Formula & Symmetry & System & Functional & Mean atomic volume [Å³/atom] & observed \\
\hline
AuCu3-type Ga$_3$Sc & - & (111) in-plane biaxial strain of -0.75% & DFT (r2SCAN) & 16.8 & unstrained Ga3Sc (Pm-3m): volume 17.17 Å³/atom (diffraction) \\
InGaN2 & P3m1 & - & DFT (PBE) & 14.1 & - \\